Crystal  Symmetry  System  Method  Bulk modulus [GPa]  experiment
chalcopyrite ZnSnAs2  I-42d  -  PBE  54  -
rock-salt NaF  Fm-3m  -  PET-OMAD-S (machine-learned potential)  46  bulk modulus 46.5 GPa (NaCl structure, 298 K, adiabatic)
Sc₃PbC  Pm3̄m, #221  -  PBEsol  105  -
TiMo₃Al₂C₂  P3m1, #156  -  PBEsol  192  -
InBPSb  R3m, #160  -  r2SCAN+rVV10  80  -
NaCl-type SrO  -  -  PBEsol  94  bulk modulus 89 GPa
B₂NP  P3m1, #156  -  PET-OMat-S (machine-learned potential)  210  -
Nb₇Au  Im3̄m, #229  -  PET-OMAD-S (machine-learned potential)  164  -
rock-salt PbTe  Fm-3m  -  PBE  39  bulk modulus 41.1 GPa (303 K)
B2 CoGa  -  -  LDA  218  -
InAl2N3  I-4m2  -  PBEsol  178  -
HfTi₂C₃  P3̄m1, #164  -  SevenNet-0 (machine-learned potential)  253  -
TaGa₃  I4/mmm, #139  -  PBEsol  141  -
Ru₂Ir  P3̄m1, #164  -  PBEsol  359  Ru2Ir (alloy, P63/mmc): bulk modulus 316 GPa (X-ray diffraction in a diamond anvil cell)
ordered Hf₀.₅Ti₀.₅Si₂  F222, #22  -  PET-OMat-S (machine-learned potential)  134  -
ordered PbS₀.₅Se₀.₅  P3m1, #156  -  PBEsol  39  -
TaRuGe  P4/nmm, #129  -  PET-MAD-S 1.6 (machine-learned potential)  179  -
hexagonal Li3P  P63/mmc  -  PBEsol  41  bulk modulus 30 GPa (hexagonal Na3As-type, powder, 300 K, XRD pressure-volume data)
Be2C  Fm-3m  -  PBEsol  207  -
NbCu2Ir  P4/mmm  -  r2SCAN  208  -
RhCuAl₂  P3m1, #156  -  r2SCAN  139  -
Nb6SnSb  Pm-3  -  PET-OMAD-S (machine-learned potential)  160  -
VWCP  R3m, #160  -  PBEsol  243  -
KYS₂  R3̄m, #166  -  PBEsol  47  -
ordered Hf₀.₂₅Zr₀.₇₅N  Pm3̄m, #221  -  PBEsol  275  -
ordered Ga₀.₅Al₀.₅N  R3̄m, #166  -1% biaxial strain in the (11-20) plane  PBEsol  266  -
W₅Nb₃  R32, #155  -  r2SCAN  257  -
L12 LuAl₃  Pm3̄m, #221  -  PET-OMat-S (machine-learned potential)  79  -
famatinite-type In₀.₂₅Ga₀.₇₅P  -  -  PET-OMAD-S (machine-learned potential)  75  -
Pb2CdS2Se  P-3m1  -  PBEsol  65  -
half-Heusler LiMgN  -  -  LDA  113  -
Sc4SeS3  Pm-3m  -  PBEsol  106  -